{"compound": "KLaPdO3 (100) surface", "space_group": "C2/m", "system": "13.0 Å thick film", "method": "PBE0@PBE", "calculated minimum direct band gap [eV]": 3.128}
{"compound": "ordered Co2Hf0.5Zr0.5Si2 (010) surface", "space_group": "C2/m", "system": "7.5 Å thick film", "method": "DFT (PBE)", "density of states within about 0.2 eV of the Fermi energy [states/eV per atom]": 1.014}
{"compound": "Ga3ScAl2N6", "space_group": "P31m", "system": "(10-10) surface, 4.9 Å film", "method": "DFT (PBE)", "IP [eV]": 5.70}
{"compound": "Cd6SSe5", "space_group": "P3m1", "system": "neutral Cd vacancy (site 5 of 6), 36-atom cell, from the pure elements", "method": "PW91", "remark": "doubtful: it includes the strain energy of another functional's geometry", "ΔEf [eV]": 3.55}
{"compound": "hexagonal delafossite CuScO2", "experiment": "CuScO2 (phase not stated): optical gap 3.3 eV", "method": "B3LYP", "calculated widest DOS gap near the Fermi level EF [eV]": 4.211, "calculated HOMO-LUMO energy gap ΔEHL [eV]": 4.211}
{"compound": "SnGeSi6", "space_group": "Cm", "method": "DFT (PBEsol)", "B0 [GPa]": 82}
{"compound": "ordered Sn0.5Ge0.5S0.5Se0.5", "space_group": "Pmc2_1", "system": "two-dimensional structure, 2-layer slab", "method": "DFT (PBE)", "remark": "doubtful", "IP [eV]": 4.83}
{"compound": "SnGeSi", "space_group": "P3m1", "system": "neutral interstitial O, vs. pure elements, 24 atoms/cell", "method": "DFT (r2SCAN)", "ΔEf [eV]": -2.07}
{"compound": "NaSbO2 (001) surface", "space_group": "C2/c", "system": "8.7 Å thick film", "method": "HSE06@PBE", "IP [eV]": 5.33}
{"compound": "ordered KBr0.75Cl0.25", "space_group": "Pm-3m", "method": "DFT (r2SCAN)", "static dielectric constant": 5.1}
{"compound": "RuCoNi2PtAl5", "space_group": "Amm2", "method": "PET-OMat-S (machine-learned potential)", "E_f [eV per atom]": -0.72}
{"compound": "RuAg2 (111) surface", "space_group": "Fm-3m", "system": "3.6 Å thick film", "method": "DFT (PBEsol)", "E_vac − EF [eV]": 4.60}
{"compound": "α-Al", "experiment": "longitudinal speed of sound 6.32 km/s (at 5 MHz), transverse speed of sound 3.04 km/s (polycrystal, 295 K), Debye temperature 394 K (fcc, mean value)", "method": "SevenNet-0 (machine-learned potential)", "aggregate compressional wave velocity VP [km s⁻¹]": 6.366, "polycrystalline transverse sound velocity [km s⁻¹]": 2.857, "Debye temperature (elastic) [K]": 377.2}
{"compound": "VNbO4", "space_group": "Imm2", "system": "neutral O self-interstitial, 24 atoms/cell", "method": "DFT (PBEsol)", "density of states within about 0.4 eV of the Fermi energy [states/eV per atom]": 0.331, "spin polarization near the Fermi level [%]": 75.41, "total spin magnetic moment of the cell [μ_B]": 5.934, "max. atomic spin moment ms [μ_B]": 0.997}
{"compound": "WMo2", "space_group": "P-3m1", "system": "Ta substituting for W, 1 in 9", "method": "DFT (r2SCAN)", "density of states within about 0.4 eV of the Fermi energy [states/eV per atom]": 0.505}
{"compound": "InGa2As3", "space_group": "P3m1", "system": "neutral interstitial F, vs. pure elements, 24 atoms/cell", "method": "DFT (PBE)", "ΔEf [eV]": -1.97}
{"compound": "CoFe", "system": "(100) slab, roughly 8 angstroms thick", "method": "DFT (r2SCAN)", "density of states within about 0.2 eV of the Fermi energy [states/eV per atom]": 0.512, "max. atomic spin moment ms [μ_B]": 3.207}
{"compound": "ordered TiGe0.5Si1.5", "space_group": "C222_1", "system": "Al substituting for Ge, 1/4 substitution", "method": "DFT (PBEsol)", "ΔE_sub [eV]": 0.26}
{"compound": "Nb4CrN5", "space_group": "I4/mmm", "method": "vdW-DF-cx", "remark": "not the ground state", "net spin moment [μB/atom]": 0.27}
{"compound": "ordered Mg0.75Cd0.25O (010) surface", "space_group": "C2/m", "system": "6.2 Å thick film", "method": "DFT (PBE)", "calculated electronic band gap [eV]": 0.96}
{"compound": "rock salt YBi (001) surface", "space_group": "Fm-3m", "system": "15.8 Å thick film", "method": "WC", "remark": "doubtful: it includes the strain energy of another functional's geometry", "specific surface energy [J m⁻²]": 0.59}
{"compound": "CoCuAl (110) surface", "space_group": "F-43m", "system": "9.7 Å thick film", "method": "DFT (PBEsol)", "mean NN distance [Å]": 2.341, "slab thickness d between the centres of the outermost atoms [Å]": 8.569, "minimum interatomic distance [Å]": 2.278}
{"compound": "ordered AlAs0.8Sb0.2 (11-20) surface", "space_group": "R3m", "system": "6.1 Å thick film", "method": "DFT (PBEsol)", "IP [eV]": 5.15}
{"compound": "Pd2Au3Ag (010) surface", "space_group": "C2/m", "system": "12.8 Å thick film", "method": "r2SCAN+rVV10", "remark": "doubtful", "density of states within about 0.2 eV of the Fermi energy [states/eV per atom]": 0.370}